DFT results

cubic Cu3Zn (Pm-3m) by r²SCAN+rVV10 => average Fermi velocity 10.85 10⁵ m/s
tetragonal FeNi2Ge (P4/mmm), +1% biaxial strain in the (001) plane by r2SCAN (remark: not the ground state) => total magnetic moment per atom 0.87 μB per atom
cubic SrHfO3 by LDA => V/N 13.4 A^3/atom
Sb4O5S5 (P-1) by SevenNet-0 (machine-learned potential) => ΔH_f -0.39 eV atom⁻¹
trigonal Cd3SSe2 (P-3m1) by CHGNet 0.3.0 (machine-learned potential) => lowest ω_opt(Γ) (< 0 if imaginary) -109.8 cm⁻¹
trigonal Re2Cr (P-3m1), +1.2% biaxial strain in the (10-10) plane by PET-MAD-S 1.6 (machine-learned potential) => V/N 14.0 A^3/atom
Sr2ZrTiO6 (P4/mmm) by PBEsol (remark: doubtful: it includes the strain energy of another functional's geometry) => ΔH_f -3.30 eV atom⁻¹
tetragonal LaSiGeTaO8 (I-4m2), +1.5% biaxial strain in the (100) plane, other dimensions held by PBEsol (remark: doubtful) => harmonic mean of the directional hole effective masses 0.946 m0, strain energy E_s 7.976 meV per atom
orthorhombic Y3CoB7 (Cmcm) by PBE => maximum spin magnetic moment on a single atom 0.000 μ_B
VSnSe4, sheet, -0.75% biaxial strain in its plane by optB86b-vdW => vacuum work function 5.60 eV
hcp Y (P6_3/mmc) by r2SCAN => N(E) within ~0.2 eV of E_F 1.884 states/eV per atom, average Fermi velocity 2.813 10⁵ m/s
MnCl2, ultrathin sheet, on the lattice of MgCl2 by HSE06 => total magnetic moment per atom 1.67 μB per atom
rock salt LiCl (Fm-3m), +2% uniaxial strain along [111] by BLYP => lowest ω_opt(Γ) (< 0 if imaginary) 102.1 cm⁻¹
SnSi3 (Pmn21), +3.6% shear strain between [010] and [100] by PBEsol => strain energy E_s 3.261 meV per atom, shear stress σ_s 1.251 GPa
hexagonal Ti4AlN3 (P6_3/mmc), -1.5% uniaxial strain along [0001] by PET-MAD-S 1.6+D3(BJ) (machine-learned potential) => V/N 11.0 A^3/atom [lab value: unstrained Ti4AlN3 (P63/mmc): volume = 11.33 Å³/atom (diffraction)]
trigonal Cs2CuScCl6 (P-3m1) by HSE06 => theoretical lowest direct bandgap 3.587 eV
GeSb2Te4, ultrathin sheet by PBEsol => electron band mass 0.11 m0
tetragonal Cu2CdSnO4 (P4mm) by MACE-MPA-0 (machine-learned potential) (remark: without LO-TO splitting) => ω_max(Γ) 488 cm⁻¹
trigonal TaCo2Cu (P3m1) by PBEsol => N(E) within ~0.2 eV of E_F 0.993 states/eV per atom, average Fermi velocity 2.768 10⁵ m/s, near-E_F spin polarization -47.65 %, maximum spin magnetic moment on a single atom 1.640 μ_B
TiTaSi4 (C2/m) by PBEsol => N(E) within ~0.4 eV of E_F 0.407 states/eV per atom
trigonal Co3Ti2Si4 (P-3m1), on the lattice of Co3V2Si4 by PBEsol => theoretical band-gap energy 0.00 eV
cubic TiCrCo4 (F-43m), -0.75% biaxial strain in the (001) plane by MACE-MPA-0 (machine-learned potential) => strain energy E_s 1.109 meV per atom, average in-plane stress (σ_xx + σ_yy)/2 (tensile > 0) -1.954 GPa
trigonal BAl2N3 (P3m1), at 3 GPa by HSE06@PBE => theoretical lowest direct bandgap 5.445 eV
MoSTe (P-3m1) by SevenNet-0 (machine-learned potential) (remark: doubtful: it includes the strain energy of another functional's geometry) => ΔH_f -0.54 eV atom⁻¹